First-principles data

Fr₄Sb₂S₅ (P2/c, #13)
functional: r²SCAN+rVV10
volume: 39.9 Å³ per atom

orthorhombic SrHfO₃ (Pnma, #62)
functional: r²SCANh
volume: 13.6 Å³ per atom

URhB (P6₃/mmc, #194)
functional: PBE
volume: 15.3 Å³ per atom

PbSb2O6-type SrSb₂O₆ (P3̄1m, #162)
functional: r2SCAN
volume: 14.5 Å³ per atom
observed: volume = 14.35 Å³/atom (294 K, diffraction)